First-principles data

At the PBE+D3(BJ) level, α-SnO in P4/nmm, no. 129 (under biaxial strain of -0.8% in the (001) plane) shows a lattice constant a of 3.807 Å, a lattice constant c of 4.773 Å, a density of 6.468 g/cm³, a mean distance to the nearest neighbour of 2.236 Å, a shortest distance from Sn to its first shell of neighbours of 2.236 Å and a longest distance from Sn to its first shell of neighbours of 2.236 Å. In experiments on unstrained SnO (litharge type (B10), P4/nmm), a = 3.796 Å. In experiments on unstrained SnO (tP4, P4/nmm), the density is 6.45 g/cm³. According to rev-vdW-DF2, AlB2N3 in P3m1, no. 156 (3 GPa) has a lattice constant a of 2.637 Å, a lattice constant c of 15.95 Å, a density of 3.135 g/cm³, a mean distance to the nearest neighbour of 1.616 Å, a shortest distance from N to its first shell of neighbours of 1.522 Å and a longest distance from N to its first shell of neighbours of 1.855 Å. According to PBE, ordered In0.5GaAl0.5O3 in R3, no. 146 (under biaxial strain of -0.75% in the (0001) plane) has a lattice constant a of 5.085 Å, a lattice constant c of 13.84 Å, a density of 6.064 g/cm³, a mean distance to the nearest neighbour of 1.943 Å, a shortest distance from Al to its first shell of neighbours of 1.882 Å and a longest distance from Al to its first shell of neighbours of 2.003 Å. According to PBE, cubic InAgCs2Br6 has a lattice constant a of 11.21 Å, a density of 4.562 g/cm³ and a mean distance to the nearest neighbour of 2.996 Å. Measurements on it find a = 11 Å (cubic double perovskite, powder, XRD). At the LDA level, SnTiSr2O6 in I4/m, no. 87 shows a lattice constant a of 5.531 Å, a lattice constant c of 7.967 Å, a density of 5.966 g/cm³ and a mean distance to the nearest neighbour of 2.072 Å. According to PBEsol, PbMgO2 in Amm2, no. 38 (under biaxial strain of -1% in the (010) plane) has a lattice constant a of 3.043 Å, a lattice constant b of 3.070 Å, a lattice constant c of 11.90 Å, a density of 7.875 g/cm³, a mean distance to the nearest neighbour of 2.140 Å and a shortest distance from O to its first shell of neighbours of 1.999 Å. According to PBEsol, CoFeB in Cm, no. 8 has a lattice constant a of 7.067 Å, a lattice constant b of 4.144 Å, a lattice constant c of 6.990 Å, a density of 8.149 g/cm³, a mean distance to the nearest neighbour of 2.095 Å and a β of the conventional cell of 90.09 °. At the PBEsol level, SnSi4C5 in P3m1 (+0.8% biaxial strain in the (0001) plane) shows a lattice constant a of 3.200 Å, a lattice constant c of 13.04 Å, a density of 4.182 g/cm³, a mean distance to the nearest neighbour of 1.903 Å, a shortest distance from Sn to its first shell of neighbours of 2.059 Å and a longest distance from Sn to its first shell of neighbours of 2.193 Å. At the PBEsol level, ordered Ga0.75Al0.25N in Cm, no. 8 (uniaxially strained by -1.5% along [001]) shows a lattice constant a of 11.63 Å, a lattice constant b of 3.180 Å, a lattice constant c of 5.394 Å, a density of 5.487 g/cm³, a mean distance to the nearest neighbour of 1.913 Å and a shortest distance from Ga to its first shell of neighbours of 1.926 Å. At the r²SCAN level, ordered Sn0.3125Ge0.6875 in P3m1, no. 156 (3 GPa) shows a lattice constant a of 4.147 Å, a lattice constant c of 27.24 Å, a density of 5.699 g/cm³, a mean distance to the nearest neighbour of 2.490 Å, a shortest distance from Sn to its first shell of neighbours of 2.570 Å and a longest distance from Sn to its first shell of neighbours of 2.794 Å. At the PBE level, Al2Fe3Lu in P-62m, no. 189 shows a lattice constant a of 8.878 Å and a lattice constant c of 3.998 Å. At the PBEsol level, BaSr2Sn3O9 in P4/mmm shows a lattice constant a of 4.084 Å, a lattice constant c of 12.25 Å, a density of 6.604 g/cm³, a mean distance to the nearest neighbour of 2.205 Å, a shortest distance from Sr to its first shell of neighbours of 2.861 Å and a longest distance from Sr to its first shell of neighbours of 2.888 Å.